Computed values

Compound  Space group  Case  Theory  Remark  Result  experiment
FeRu₆Zn  P4/mmm  -  MACE-MPA-0 (machine-learned potential)  -  stiffness matrix element C44 122.2 GPa; Poisson's ratio (Voigt–Reuss–Hill average) 0.322; speed of sound (longitudinal, polycrystalline) 5.835 km/s; polycrystalline transverse sound velocity 2.987 km/s; Debye temperature from elastic constants 417.4 K  -
Ge₃Si₃C₄  R3m  -  SevenNet-l3i5 (machine-learned potential)  -  stiffness matrix element C44 15.29 GPa; Poisson's ratio (Voigt–Reuss–Hill average) 0.356  -
Na3Ca3Sb2Bi  P-62m  on the lattice of Na3Sr3Sb2Bi  PET-OMat-S (machine-learned potential)  -  stiffness matrix element C44 15.13 GPa; Poisson's ratio (Voigt–Reuss–Hill average) 0.177; speed of sound (longitudinal, polycrystalline) 3.309 km/s; polycrystalline transverse sound velocity 2.073 km/s; Debye temperature from elastic constants 212.0 K  -
VNbFe₄  F-43m  -  PBEsol  doubtful  stiffness matrix element C44 130.0 GPa; maximum atom-resolved spin moment 0.957 μB; Poisson's ratio (Voigt–Reuss–Hill average) 0.269; speed of sound (longitudinal, polycrystalline) 6.509 km/s; polycrystalline transverse sound velocity 3.657 km/s; Debye temperature from elastic constants 531.3 K  -
Co₃Ni₂Cu₂  R3m  -  EAM (force field)  -  stiffness matrix element C44 55.56 GPa; Poisson's ratio (Voigt–Reuss–Hill average) 0.312; speed of sound (longitudinal, polycrystalline) 5.235 km/s; polycrystalline transverse sound velocity 2.735 km/s; Debye temperature from elastic constants 406.4 K  -
L12 Ni₃Ge  Pm-3m  constrained to the Mn₃Ge lattice  PBEsol  -  stiffness matrix element C44 95.08 GPa; maximum atom-resolved spin moment 0.000 μB; Poisson's ratio (Voigt–Reuss–Hill average) 0.290; speed of sound (longitudinal, polycrystalline) 5.495 km/s; polycrystalline transverse sound velocity 2.990 km/s; Debye temperature from elastic constants 438.7 K  unstrained Ni3Ge (Pm-3m): C44 = 103 GPa (single crystal)
Pb3In2Zn2P4  P-3m1  -  PET-OMat-S (machine-learned potential)  -  stiffness matrix element C44 16.30 GPa; Poisson's ratio (Voigt–Reuss–Hill average) 0.311; speed of sound (longitudinal, polycrystalline) 3.324 km/s; polycrystalline transverse sound velocity 1.739 km/s; Debye temperature from elastic constants 201.4 K  -
CaB2GeO6  R-3  -  MACE-MPA-0 (machine-learned potential)  -  stiffness matrix element C44 47.39 GPa; Poisson's ratio (Voigt–Reuss–Hill average) 0.268; speed of sound (longitudinal, polycrystalline) 7.625 km/s; polycrystalline transverse sound velocity 4.293 km/s; Debye temperature from elastic constants 652.6 K  -